Crystal & Symmetry & System & Functional & Remark & Result & observed \\
\hline
wurtzite GaAs & P63mc & +0.75% uniaxial strain along [0001] & DFT-PBEsol & - & avg. transverse strain ε$_{T}$ -0.131 % & - \\
famatinite-type Cu$_{3}$AsSe$_{4}$ & - & - & DFT-r2SCAN & doubtful: it includes the strain energy of another functional's geometry & formation energy from the elements -0.2 eV per atom & formation enthalpy = -157.2 kJ/mol, or -0.2037 eV/atom (298 K, EMF) \\
rutile tin(IV) oxide & - & biaxial ε$_{∥}$ = +1.2%, (110) plane & SevenNet-l3i5 (machine-learned potential) & - & volume per atom 13 A^3/atom & unstrained SnO2 (P42/mnm): volume = 11.91 Å³/atom (diffraction) \\
CdZnS$_{2}$ & No. 156 & - & DFT-PBE & - & c$_{33}$ 113.8 GPa; c$_{44}$ 19.55 GPa & - \\
CrFe$_{2}$B$_{3}$ & No. 38 & - & DFT-PBE & doubtful: it includes the strain energy of another functional's geometry & formation energy from the elements -0.4 eV per atom & - \\
wurtzite GaN & P63mc & - & DFT (LDA) & without LO-TO splitting & highest-frequency Γ mode without LO–TO splitting 719 cm⁻¹ & highest zone-centre phonon = 692 cm⁻¹ (300 K, inelastic x-ray scattering) \\
BaSrTi2O6 & P4/mmm & at 1.5 GPa & rigid-ion Morse (force field) & - & volume per atom 12 A^3/atom & - \\
In$_{8}$P$_{3}$As$_{5}$ & No. 6 & - & PET-OMat-S+D3(BJ) (machine-learned potential) & - & formation energy from the elements -0.2 eV per atom & - \\
indium metaphosphate (InP$_{3}$O$_{9}$) & No. 9 & biaxial ε$_{∥}$ = +0.8%, (001) plane & SevenNet-0 (machine-learned potential) & - & E(ε) − E(0) 0.592 meV/atom; average in-plane stress (tensile positive) 0.849 GPa & - \\
VMo$_{3}$S$_{6}$Se$_{2}$ & No. 6 & - & r²SCAN+D3(BJ) & - & mean density of states in a window of roughly ±0.4 eV centred on E$_{F}$ 0.243 states/eV per atom & - \\
BaGaBO3F2 & P-62c & - & DFT-PBEsol & - & compression modulus 75 GPa & - \\
Al2MoO6 & P-31m & - & DFT-PBEsol & - & electron band mass 1.64 m_e & - \\
wurtzite aluminium nitride & - & - & DFT-PBE & without LO-TO splitting & highest-frequency Γ mode without LO–TO splitting 708 cm⁻¹ & AlN (F-43m): highest zone-centre phonon = 646 cm⁻¹ (film, infrared spectroscopic ellipsometry) \\
ScPd$_{4}$AuZn$_{2}$ & No. 166 & - & DFT (LDA) & doubtful: it includes the strain energy of another functional's geometry & formation energy from the elements -0.6 eV per atom & - \\
PdNi$_{2}$ & No. 164 & - & DFT-PBEsol & - & volume per atom 12 A^3/atom & - \\
c-elemental silicon & - & - & Tersoff (force field) & - & Voigt–Reuss–Hill shear modulus 51.68 GPa; modulus of elasticity (Hill average) 131.8 GPa; energy relative to the lonsdaleite phase 0.000 meV/atom; Poisson's ratio ν$_{H}$ in the Hill approximation 0.275; H$_{V}$ (empirical estimate) 7.803 GPa; polycrystalline longitudinal sound velocity 8.462 km/s & shear modulus = 66.2 GPa, Young's modulus = 169 GPa (single crystal, bulk crystal), Poisson's ratio = 0.22 (diamond, single crystal), microindentation hardness = 1150 kgf/mm², longitudinal speed of sound = 8.43 km/s (approximate) \\